{"formula": "Ag4Zn3 intermetallic", "sg": "I4/mmm", "case": "(100)-oriented surface, 4.6 Å slab", "xc": "DFT-r2SCAN", "computed VBM–CBM gap [eV]": 0.00}
{"formula": "Rh5Sn intermetallic", "sg": "Cmmm", "case": "(010)-oriented surface, 11.6 Å slab", "xc": "DFT-HSE06", "computed VBM–CBM gap [eV]": 0.00}
{"formula": "SrPdRuGe2 (strontium palladium ruthenium germanide)", "sg": "I-4m2", "xc": "LDA (VWN)", "computed VBM–CBM gap [eV]": 0.00}
{"formula": "D019 Co3Pt", "sg": "P63/mmc", "case": "(0001) surface, 6.1 Å film", "xc": "TASK", "computed VBM–CBM gap [eV]": 0.00}
{"formula": "Mg3Sn5O8 (magnesium tin oxide)", "sg": "Cmm2", "case": "free-standing 2D crystal, 1L", "xc": "r²SCAN+rVV10", "computed VBM–CBM gap [eV]": 2.33}
{"formula": "CdO (cadmium oxide)", "sg": "Fm-3m", "xc": "HSEsol", "remark": "doubtful", "computed VBM–CBM gap [eV]": 0.88, "observed": "optical gap = 2.29 eV (polycrystal, direct, Burstein-shifted, electron concentration 0.9 to 1.6e20 cm-3, photocurrent quantum yield spectra)"}
{"formula": "Co3Pt2Ni4 intermetallic", "sg": "C2/m", "xc": "HISS", "computed VBM–CBM gap [eV]": 0.00}
{"formula": "FePt5 intermetallic", "sg": "P4/mmm", "case": "(101)-oriented surface, 8.0 Å slab", "xc": "DFT-HSE06", "computed VBM–CBM gap [eV]": 0.00}
{"formula": "Al4InP2As3(100)", "sg": "Imm2", "case": "4.0 Å slab", "xc": "PBEsol+D3(BJ)", "computed VBM–CBM gap [eV]": 1.66}
{"formula": "KNa2VSe4 (potassium sodium vanadium selenide)", "case": "(100) thin film, ~11 Å thick, indexed on the ordered crystal's axes, outermost Se replaced by S", "xc": "DFT (LDA)", "computed VBM–CBM gap [eV]": 1.01}
{"formula": "HfCrSi (hafnium chromium silicide)", "sg": "Pnma", "xc": "DFT-HSE06", "computed VBM–CBM gap [eV]": 0.00}
{"formula": "ZnO (zinc oxide)", "sg": "Pbca", "xc": "HSEsol", "computed VBM–CBM gap [eV]": 2.42, "observed": "ZnO (wurtzite, P63mc): band gap = 3.37 eV"}
{"formula": "Zr3Sc5Pb8 intermetallic", "sg": "Cm", "xc": "DFT-HSE06", "computed VBM–CBM gap [eV]": 0.00}
{"formula": "TaRh2Al intermetallic", "sg": "P4/mmm", "case": "(110)-oriented surface, 4.1 Å slab", "xc": "r²SCAN+SOC", "computed VBM–CBM gap [eV]": 0.00}
{"formula": "ScZr4N5 (scandium zirconium nitride)", "case": "(110) thin film, approx. thickness: 10 Å, orientation: {210} (parent cubic basis), substitution: O for outermost N", "xc": "DFT-HSE06", "computed VBM–CBM gap [eV]": 0.00}
{"formula": "BaScSi (barium scandium silicide)", "sg": "P4/nmm", "case": "(100)-oriented surface, 7.2 Å slab", "xc": "HSEsol", "computed VBM–CBM gap [eV]": 0.00}
{"formula": "Rb2LiVS4 (rubidium lithium vanadium sulfide)", "sg": "Fddd", "case": "(010)-oriented surface, 9.8 Å slab", "xc": "DFT-HSE06", "computed VBM–CBM gap [eV]": 1.89}
{"formula": "Co2Se2BrCl", "sg": "P-1", "xc": "DFT-HSE06", "computed VBM–CBM gap [eV]": 2.01}
{"formula": "BiBO3(001)", "sg": "P2_1/c", "case": "7.9 Å slab", "xc": "DFT-HSE06", "computed VBM–CBM gap [eV]": 4.74}
{"formula": "MgCuAs (magnesium copper arsenide)", "case": "(11-20) thin film, ~8 Å thick, indexed on the ordered crystal's axes, outermost Mg replaced by Zn", "xc": "DFT-HSE06", "computed VBM–CBM gap [eV]": 0.50}
{"formula": "Ba2LaAg6", "case": "(10-10) film, about 7 Å thick ({11-20} on the underlying hexagonal axes), with Hg for the outermost Ag", "xc": "DFT (LDA)", "computed VBM–CBM gap [eV]": 0.00}
{"formula": "GdMnO3", "sg": "Pnma", "xc": "PBEsol+DMFT", "remark": "not the ground state; 4f levels left out", "computed VBM–CBM gap [eV]": 0.00, "observed": "band gap = 1.2 eV (UV-visible absorption)"}
{"formula": "Co4Ga3Al intermetallic", "sg": "P4/mmm", "case": "(110)-oriented surface, 6.0 Å slab", "xc": "DFT-HSE06", "computed VBM–CBM gap [eV]": 0.00}
{"formula": "Ni3Si (nickel silicide)", "sg": "Pm-3m", "xc": "SCAN+rVV10", "computed VBM–CBM gap [eV]": 0.00, "observed": "band gap = 0 eV (metallic, no gap)"}